First-principles data

DFT-PBEsol predicts that MgHfZn (space group #107) has a (ρλ)_avg over directions of 12.73 10⁻¹⁶ Ω m², a ρ_0λ within the basal plane of 9.545 10⁻¹⁶ Ω m², a ρλ along the c-axis of 38.41 10⁻¹⁶ Ω m², a ν_VRH of 0.259, a v_L (polycrystal) of 4.136 km s⁻¹ and a transverse wave speed c_T in a polycrystalline solid of 2.360 km s⁻¹.
r²SCAN+SOC gives ScMo₅ (space group #12) a theoretical energy gap of 0.0 eV.
DFT-r2SCAN predicts that BaCaAsBr (space group #166) has a CBM effective mass of 0.69 m_e.
Experiment gives BP (F-43m) a volume of 11.77 Å³/atom (diffraction). DFT (LDA) gives zinc-blende boron phosphide (space group #216) a volume per atom of 11 Å³/atom.
DFT-r2SCAN gives ScAu₅Si (space group #123) a basal-plane ρ_e-ph at 300 K of 18.40 uOhm cm, a c-axis electron-phonon resistivity at 300 K of 20.22 uOhm cm, an e-ph coupling constant of 0.579 and an electron MFP at 300 K of 5.890 nm.
DFT-HSE06 gives Ba₃Sr₃Se₂Te₄ (space group #5) a theoretical energy gap of 2.5 eV.
MACE-MPA-0 (machine-learned potential) predicts that NbTiN (space group #157) has a bulk modulus B of 237 GPa.
DFT (LDA) predicts that Ca₂SnGeSe₄ (space group #10) (remark: doubtful: it includes the strain energy of another functional's geometry) has a heat of formation of -1.1 eV atom⁻¹.
PET-OMat-S (machine-learned potential) predicts that GaAlPN (space group #156) has a C44 of 42.76 GPa, a ν_VRH of 0.273, a H_V (empirical estimate) of 7.960 GPa, a v_L (polycrystal) of 6.763 km s⁻¹, a transverse wave speed c_T in a polycrystalline solid of 3.778 km s⁻¹ and a Debye temperature from elastic constants of 497.7 K.
PET-OMAD-S (machine-learned potential) predicts that KBC (space group #187) (remark: without LO-TO splitting) has a highest-frequency Γ mode without LO–TO splitting of 932 cm⁻¹.
DFT-PBEsol gives BaAg₂HfSeS₃ (space group #1) (remark: doubtful) a CBM effective mass of 0.63 m_e.
DFT-HSE06 predicts that Ba₂SiF₈ (space group #12) (remark: doubtful: it includes the strain energy of another functional's geometry) has a heat of formation of -3.8 eV atom⁻¹.
DFT-HSE06 predicts that Ta₂V₃Cr (space group #166) has a N(E) within ~0.2 eV of E_F of 0.367 states/eV per atom.
DFT-HSE06 gives ZnSiSb₂ (space group #122) (+1% isotropic strain within the (100) plane) a theoretical minimum direct energy gap of 1.210 eV, a strain energy of 1.588 meV atom⁻¹ and an average of the two in-plane principal stresses (tension taken as positive) of 0.910 GPa.
DFT (LDA) predicts that LaRh₂Zn₃ (space group #191) has a theoretical energy gap of 0.0 eV.
DFT-r2SCAN predicts that ZrNb₂Mo (space group #123) has a ρ_0λ within the basal plane of 6.287 10⁻¹⁶ Ω m² and a ρλ along the c-axis of 9.575 10⁻¹⁶ Ω m².
DFT-PBEsol gives Sc₄SbTe₄ (space group #12) a volume per atom of 27 Å³/atom.
In the lab, Ba2OTe (P4/nmm) shows an optical gap of 2.93 eV (for light polarised perpendicular to c, at an unstated temperature, by optical absorption, on a thin flake of a single crystal). DFT-HSE06 gives Ba2OTe (space group P4/nmm) a theoretical minimum direct energy gap of 2.647 eV.
DFT-PBEsol predicts that Rh₂PtCuAl₄ (space group #166) (remark: without LO-TO splitting) has a highest-frequency Γ mode without LO–TO splitting of 328 cm⁻¹.
MACE-MPA-0 (machine-learned potential) gives InGa₄AlSb₆ (space group #156) ([112̄0] axis strained by -4.5%, remaining dimensions unchanged) a strain energy of 17.65 meV atom⁻¹ and a stress along the uniaxial loading direction (positive for tension) of -4.196 GPa.
DFT-PBEsol gives CMn₂ (space group #164) (remark: without LO-TO splitting) a highest-frequency Γ mode without LO–TO splitting of 638 cm⁻¹.
PET-OMat-S (machine-learned potential) predicts that HgGeSb₂ (space group #166) (remark: without LO-TO splitting) has a highest-frequency Γ mode without LO–TO splitting of 134 cm⁻¹.
DFT-HSE06 predicts that Rh₂CdSn₃ (space group #69) has a heat of formation of -0.3 eV atom⁻¹.
Experimentally, unstrained Ag (Fm-3m) has a plasma energy of 9.2 eV (optical constants), a plasma energy of 9.2 eV (Drude fit with constant interband permittivity) and a plasma energy of 9.1 eV (300 K, infrared Drude fit). optB88-vdW gives Ag (space group Fm-3m) (-1.5% biaxial strain in the (111) plane) a N(E) within ~0.2 eV of E_F of 0.263 states/eV per atom, a mean Fermi velocity ⟨v_F⟩ of 14.46 10⁵ m/s, a Drude plasma energy ħω_p averaged over directions of 9.206 eV, a basal-plane Drude plasma energy ħω_p of 9.242 eV, an intraband plasma frequency ω_p (E ∥ c) of 9.134 eV and a (ρλ)_avg over directions of 8.592 10⁻¹⁶ Ω m².
PBEsol+DMFT gives Ti₈CO (space group #225) a maximum dynamically screened moment of a d shell in the paramagnetic state of 0.374 Bohr magnetons, a largest instantaneous d-shell magnetic moment of 1.720 Bohr magnetons and a mass enhancement factor of 1.285.
PET-MAD-S 1.6 (machine-learned potential) gives Ti2CAs (space group R3m) a lowest ω_opt(Γ) (< 0 if imaginary) of 193.2 cm⁻¹.
DFT-HSE06 gives Ta₂Nb₂Co₄Si₃Ge (space group #121) a heat of formation of -0.5 eV atom⁻¹.
DFT-PBEsol gives Y₂RuCo₃ (space group #166) (in the unit cell of Sc₂RuCo₃) a magnetization M of 0.1 μB per atom.
AM05 predicts that MgTl₂SiTe₄ (space group #121) (+1.5% uniaxial deformation along [100]) has a volume per atom of 31 Å³/atom.
PET-OMAD-S (machine-learned potential) predicts that Ru₃CuAl₂ (space group #156) has a G_VRH of 75.72 GPa, a VRH Young's modulus of 200.2 GPa, a C11 of 311.3 GPa, a C12 of 140.1 GPa, a C13 of 114.9 GPa and a C33 of 324.8 GPa.
PET-OMat-S (machine-learned potential) predicts that Ti₂TaIn (space group #123) has a G_VRH of 51.38 GPa, a VRH Young's modulus of 133.7 GPa, a C11 of 148.4 GPa, a C12 of 111.6 GPa, a C13 of 88.60 GPa and a C33 of 137.8 GPa.
DFT (LDA) gives TaCr₂ (space group #227) (+1% uniaxial deformation along [111]) a theoretical energy gap of 0.0 eV.